| Compound | Space group | Case | Functional | Remark | Volume [Å³ per atom] | expt. |
|---|---|---|---|---|---|---|
| Na₂SnSTe₂ | No. 156 | - | HSE | - | 27.6 | - |
| Ca₄MgS₅ | No. 71 | - | LDA | - | 21.0 | - |
| KBiTi2O6 | P4mm | - | r²SCAN | - | 12.7 | - |
| Ta₃Nb₂Bi | No. 65 | - | WC | - | 18.8 | - |
| α-SnS | No. 62 | external pressure of 1 GPa | PET-OMAD-S (machine-learned potential) | doubtful: it relaxed to a cell whose proportions differ from the given one's by over 8% | 22.7 | SnS (Pnma) at ambient pressure: volume 24.19 Å³/atom (diffraction) |
| Ta₄V₂C₃ | No. 156 | - | r2SCAN+SOC | - | 12.8 | - |
| Ge₅Si₃ | No. 6 | - | GFN1-xTB (tight binding) | - | 23.4 | - |
| Sr₂LuAgF₈ | No. 139 | - | r²SCAN | - | 15.0 | - |